Calculated properties

formula & symmetry & functional & result & experimental value \\
\hline
BaIn2O4 & P63, No. 173 & r²SCANh & cell volume per atom 18 Å³ per atom & BaIn2O4 (P21/c): volume = 14.68 Å³/atom (diffraction) \\
CaSnSiO5 & C2/c & r2SCAN meta-GGA & formation energy per atom -2.8 eV per atom & - \\
AlInS2Se & Cmc21, No. 36 & r²SCAN+rVV10 with independent particles and HSE06's gap, at long wavelengths & static birefringence Δn (IPA) 0.069; static refractive index in the independent-particle approximation 2.46 & - \\
thorium(IV) nitride & R-3m, No. 166 & r2SCAN meta-GGA & cell volume per atom 17 Å³ per atom & volume = 16.96 Å³/atom (diffraction) \\